First-principles data

Q: What does GGA-PBEsol give for MnMgSe2 (P4/mmm) (remark: not the ground state)?
A: The unit-cell parameter a is 3.794 Å, the length of lattice vector c is 16.21 Å, the ρ is 5.063 g/cm^3, the nearest-neighbor distance averaged over all atoms is 2.670 Å, the d_min(Mn–first shell) is 2.657 Å and the maximum distance from Mn to its first-shell neighbors is 2.687 Å.

Task: estimate the HSE result for a nanosheet of Sn2S3Se.
Answer: unit-cell parameter a 3.700 Å, b-axis length 12.79 Å, nearest-neighbor distance averaged over all atoms 2.583 Å and height difference Δz between the highest and lowest atoms 3.309 Å

Q: What does r²SCAN give for CdAgCuGeSe2Te2 (P1) (-1% strain applied along the [010] axis)?
A: The unit-cell parameter a is 6.111 Å, the b-axis length is 6.045 Å, the length of lattice vector c is 7.246 Å, the ρ is 5.841 g/cm^3, the nearest-neighbor distance averaged over all atoms is 2.511 Å and the d_min(Ag–first shell) is 2.622 Å.

Task: estimate the HSE06+D3 result for R-13 (Cmc21) (under 1.5 GPa) (remark: doubtful: two programs disagree under rVV10).
Answer: unit-cell parameter a 6.888 Å, b-axis length 9.294 Å, d_min(C–first shell) 1.332 Å, maximum distance from C to its first-shell neighbors 1.333 Å and ΔV/V -13.42 %

Task: estimate the r²SCAN result for Al8NiCoRh6 (I4/mmm) ((001) in-plane biaxial strain of +3%).
Answer: unit-cell parameter a 4.311 Å, length of lattice vector c 22.92 Å, ρ 7.415 g/cm^3, nearest-neighbor distance averaged over all atoms 2.578 Å, d_min(Ni–first shell) 2.535 Å and maximum distance from Ni to its first-shell neighbors 2.535 Å

Q: What does GGA-PBEsol give for Cu2NiCo2 (C2/m) (+1% strain applied along the [010] axis)?
A: The unit-cell parameter a is 8.243 Å, the b-axis length is 2.491 Å, the length of lattice vector c is 6.071 Å, the ρ is 9.326 g/cm^3, the nearest-neighbor distance averaged over all atoms is 2.414 Å and the d_min(Co–first shell) is 2.357 Å.

Task: estimate the GGA-PBEsol result for ZrCr4Se8 (P-3m1) ((0001) in-plane biaxial strain of +0.75%).
Answer: unit-cell parameter a 7.148 Å, length of lattice vector c 5.759 Å, ρ 6.066 g/cm^3, nearest-neighbor distance averaged over all atoms 2.518 Å, d_min(Zr–first shell) 2.679 Å and maximum distance from Zr to its first-shell neighbors 2.880 Å

Q: What does r²SCAN give for Cu3Au2Ca2 (C2/m)?
A: The unit-cell parameter a is 10.04 Å, the b-axis length is 4.400 Å, the length of lattice vector c is 6.416 Å, the ρ is 8.362 g/cm^3, the nearest-neighbor distance averaged over all atoms is 2.671 Å and the conventional unit cell angle β is 111.4 °.

Q: What does GGA-PBEsol give for W2MnMgO8 (P2) (spin-parallel state)?
A: The unit-cell parameter a is 4.707 Å, the b-axis length is 5.692 Å, the length of lattice vector c is 4.945 Å, the ρ is 7.208 g/cm^3 and the nearest-neighbor distance averaged over all atoms is 1.883 Å.

Task: estimate the GGA-PBEsol result for Fe3AlGe2 (P6/mmm) (spins ferromagnetic).
Answer: unit-cell parameter a 4.951 Å, length of lattice vector c 3.925 Å, ρ 6.772 g/cm^3 and nearest-neighbor distance averaged over all atoms 2.436 Å

Task: estimate the HSE result for Zn4Cd2MgTe7 (R3m).
Answer: unit-cell parameter a 4.451 Å, length of lattice vector c 76.81 Å, ρ 5.306 g/cm^3, nearest-neighbor distance averaged over all atoms 2.695 Å, d_min(Te–first shell) 2.658 Å and maximum distance from Te to its first-shell neighbors 2.829 Å

Task: estimate the rVV10 result for C6F8O4 (P-1).
Answer: unit-cell parameter a 4.427 Å, length of lattice vector c 9.839 Å, ρ 2.240 g/cm^3, nearest-neighbor distance averaged over all atoms 1.320 Å, d_min(C–first shell) 1.205 Å and maximum distance from C to its first-shell neighbors 1.487 Å

Q: What does HSE06+D3 give for CuNCO (P21/m) (+0.75% biaxial strain in the (001) plane)?
A: The unit-cell parameter a is 3.540 Å, the b-axis length is 5.728 Å, the length of lattice vector c is 5.780 Å, the ρ is 2.996 g/cm^3, the nearest-neighbor distance averaged over all atoms is 1.357 Å and the d_min(O–first shell) is 1.179 Å.

Q: What does r²SCAN give for Rb5RhSeO2 (P4/mmm)?
A: The unit-cell parameter a is 5.604 Å, the length of lattice vector c is 9.279 Å, the ρ is 3.654 g/cm^3 and the nearest-neighbor distance averaged over all atoms is 2.600 Å.

Q: What does r²SCAN give for CuRhLu2Ge4 (Amm2) (-3% strain applied along the [010] axis)?
A: The unit-cell parameter a is 4.294 Å, the b-axis length is 3.839 Å, the length of lattice vector c is 17.37 Å, the ρ is 9.357 g/cm^3, the nearest-neighbor distance averaged over all atoms is 2.534 Å and the d_min(Lu–first shell) is 3.004 Å.

Task: estimate the GGA-PBEsol result for triiron boride (Pnma) ((010) in-plane biaxial strain of +1%).
Answer: unit-cell parameter a 5.297 Å, b-axis length 6.471 Å, length of lattice vector c 4.363 Å, ρ 7.921 g/cm^3, nearest-neighbor distance averaged over all atoms 2.054 Å and d_min(Fe–first shell) 2.038 Å
Measurements on Fe3B (Pnma) find a = 5.43, b = 6.66, c = 4.45 Å (polycrystal, X-ray and electron diffraction, on the paper's own axes). Measurements on unstrained Fe3B (tetragonal, I-4) find a density of 7.3 g/cm³ (theoretical density).

Q: What does HSE06+D3 give for InBiSe3 (R3m)?
A: The unit-cell parameter a is 4.041 Å, the length of lattice vector c is 28.98 Å, the ρ is 6.815 g/cm^3 and the nearest-neighbor distance averaged over all atoms is 2.776 Å.

Q: What does r²SCAN give for In2B2As3Sb (Fmm2)?
A: The unit-cell parameter a is 7.637 Å, the b-axis length is 7.722 Å, the length of lattice vector c is 11.75 Å, the ρ is 5.728 g/cm^3 and the nearest-neighbor distance averaged over all atoms is 2.303 Å.

Q: What does r²SCAN give for SnGe4Se5 (Immm)?
A: The unit-cell parameter a is 4.021 Å, the b-axis length is 5.711 Å, the length of lattice vector c is 20.22 Å, the ρ is 5.749 g/cm^3 and the nearest-neighbor distance averaged over all atoms is 2.788 Å.

Task: estimate the r²SCAN result for GaCuV2 (Ama2).
Answer: unit-cell parameter a 4.474 Å, b-axis length 6.831 Å, length of lattice vector c 6.942 Å, ρ 7.362 g/cm^3 and nearest-neighbor distance averaged over all atoms 2.390 Å

Task: estimate the HSE result for AlScGa4Y2N8 (Amm2) (-1% strain applied along the [001] axis).
Answer: unit-cell parameter a 6.850 Å, b-axis length 6.768 Å, length of lattice vector c 9.007 Å, ρ 5.096 g/cm^3, nearest-neighbor distance averaged over all atoms 1.984 Å and d_min(Sc–first shell) 2.028 Å

Task: estimate the HSE result for MoW3O12 (I4mm).
Answer: unit-cell parameter a 7.468 Å, length of lattice vector c 7.990 Å, ρ 6.257 g/cm^3, nearest-neighbor distance averaged over all atoms 1.805 Å, d_min(O–first shell) 1.698 Å and maximum distance from O to its first-shell neighbors 1.895 Å

Q: What does r²SCAN give for SiGe (I-4m2)?
A: The unit-cell parameter a is 4.940 Å, the length of lattice vector c is 2.769 Å, the ρ is 4.950 g/cm^3 and the nearest-neighbor distance averaged over all atoms is 2.565 Å.

Q: What does HSE06+D3 give for ScSb3Se4TeS (Pm) (under 3 GPa)?
A: The unit-cell parameter a is 6.887 Å, the b-axis length is 3.914 Å, the length of lattice vector c is 9.617 Å, the ρ is 5.850 g/cm^3, the nearest-neighbor distance averaged over all atoms is 2.668 Å and the d_min(Sc–first shell) is 2.691 Å.

Q: What does HSE give for AlInAuCuTe4 (I-4) ((110) in-plane biaxial strain of -1.6%)?
A: The unit-cell parameter a is 6.211 Å, the length of lattice vector c is 12.31 Å, the ρ is 6.387 g/cm^3, the nearest-neighbor distance averaged over all atoms is 2.626 Å, the d_min(Au–first shell) is 2.717 Å and the maximum distance from Au to its first-shell neighbors is 2.729 Å.

Task: estimate the r²SCAN result for Ti2VSi3 (Amm2) (-1% biaxial strain in the (010) plane).
Answer: unit-cell parameter a 3.529 Å, b-axis length 3.779 Å, length of lattice vector c 12.36 Å, ρ 4.653 g/cm^3, nearest-neighbor distance averaged over all atoms 2.590 Å and d_min(V–first shell) 2.594 Å

Q: What does r²SCAN give for Nb2SeS (Cm)?
A: The unit-cell parameter a is 6.726 Å, the b-axis length is 6.807 Å, the length of lattice vector c is 12.20 Å, the ρ is 7.346 g/cm^3, the nearest-neighbor distance averaged over all atoms is 2.544 Å and the conventional unit cell angle β is 106.0 °.

Q: What does GGA-PBEsol give for Mn5WTi4 (P4/mmm)?
A: The unit-cell parameter a is 2.945 Å, the length of lattice vector c is 14.75 Å, the ρ is 8.435 g/cm^3 and the nearest-neighbor distance averaged over all atoms is 2.541 Å.

Q: What does r²SCAN give for delta-Al3Pd2 (+2% strain applied along the [1-100] axis)?
A: The unit-cell parameter a is 4.273 Å, the length of lattice vector c is 5.143 Å, the ρ is 6.083 g/cm^3, the nearest-neighbor distance averaged over all atoms is 2.527 Å, the d_min(Al–first shell) is 2.518 Å and the maximum distance from Al to its first-shell neighbors is 3.096 Å.
In experiments on unstrained Al3Pd2 (P-3m1), a = 4.21, c = 5.15 Å and the density is 6.132 g/cm³ (X-ray).

Task: estimate the r²SCAN+rVV10 result for Pd2CrO6 (C2/m) (spin-unpolarized).
Answer: unit-cell parameter a 12.14 Å, b-axis length 3.007 Å, length of lattice vector c 5.512 Å, ρ 5.986 g/cm^3 and nearest-neighbor distance averaged over all atoms 1.941 Å

Task: estimate the r²SCAN+rVV10 result for Si3N (Cmmm).
Answer: unit-cell parameter a 6.717 Å, b-axis length 11.62 Å, length of lattice vector c 6.727 Å, ρ 1.243 g/cm^3, nearest-neighbor distance averaged over all atoms 1.955 Å and d_min(N–first shell) 1.109 Å

Q: What does r²SCAN give for InCuMg2S4 (I-42m)?
A: The unit-cell parameter a is 5.605 Å, the length of lattice vector c is 11.15 Å, the ρ is 3.369 g/cm^3 and the nearest-neighbor distance averaged over all atoms is 2.378 Å.